Computed values

zinc silicate-II (external pressure of 2.5 GPa) was studied in HSE06, where its change in volume equals -1.505 %.
the Nb-Co-Ni-Al compound NbCoNiAl (space group F$\bar{4}$3m) was studied in SOGGA11, where its density of states within about 0.2 eV of the Fermi level equals 1.083 states/eV per atom, its mean Fermi velocity equals 2.013 10⁵ m/s, its spin polarisation near the Fermi level equals -23.89 %, its largest spin moment on one atom equals 0.493 μB, its magnetocrystalline anisotropy (positive for an easy axis) equals 0.000 meV/atom and its magnetocrystalline anisotropy per volume (positive for an easy axis) equals 0.000 MJ/m³.
Within r2SCAN, Hg$_{2}$S$_{3}$TeZn$_{2}$ (space group R3m) ((11$\bar{2}$0) plane strained biaxially by -0.5%) is found to have a lattice constant a of 4.074 Å, a lattice constant c of 40.90 Å, a density of 6.369 g/cm³, a mean distance to the nearest neighbour of 2.440 Å, a shortest distance from Zn to its first shell of neighbours of 2.311 Å and a longest distance from Zn to its first shell of neighbours of 2.451 Å.
Pt4AuCu5 (space group P4/mmm) was studied in PET-OMat-S (machine-learned potential), where its bulk modulus equals 176 GPa.
F$_{3}$Rn (space group P2$_{1}$/c) was studied in PET-MAD-S 1.6+D3(BJ) (machine-learned potential), where its lowest optical phonon at the zone centre (negative if imaginary) equals 28.62 cm⁻¹.
Within PBEsol, the Mn-Fe-Co-Ni compound Mn$_{3}$Fe$_{3}$Co$_{2}$Ni$_{2}$ (space group P4mm) ((001) plane strained biaxially by -2.25%) (remark: doubtful) is found to have a volume of 10.1 Å³/atom.
GeSeTe (space group Immm) (external pressure of 1.5 GPa) was studied in r2SCAN+D3(BJ), where its volume equals 28.6 Å³/atom.
As$_{2}$Ca$_{2}$Cl$_{2}$OTi$_{2}$ (space group I4/mmm) (+1.5% (001) biaxial strain, out-of-plane dimension fixed) was studied in PBEsol, where its mean distance to the nearest neighbour equals 2.514 Å, its shortest distance from As to its first shell of neighbours equals 2.724 Å and its longest distance from As to its first shell of neighbours equals 2.724 Å.
Within PET-OMat-S (machine-learned potential), As$_{4}$CdGe$_{2}$Mg (space group P1) is found to have a volume of 26.0 Å³/atom.
2H-CuO$_{2}$Sc (space group P6$_{3}$/mmc) was studied in rigid-ion Morse (force field), where its volume equals 12.7 Å³/atom. Experiment gives CuO2Sc (P63/mmc) a volume of 12.74 Å³/atom (290 K, diffraction).
Within mBJ, Ba2La2O5 (space group P21/c) (+0.75% biaxial strain in the (001) plane) is found to have a calculated band gap of 4.64 eV.
Within PBE0, aluminium selenide (Al$_{2}$Se$_{3}$) (space group Pna2$_{1}$) (external pressure of 6 GPa) is found to have a calculated band gap of 2.40 eV. When Al2Se3 (defect wurtzite, P63mc) at ambient pressure is measured, the band gap is 3.1 eV (300 K).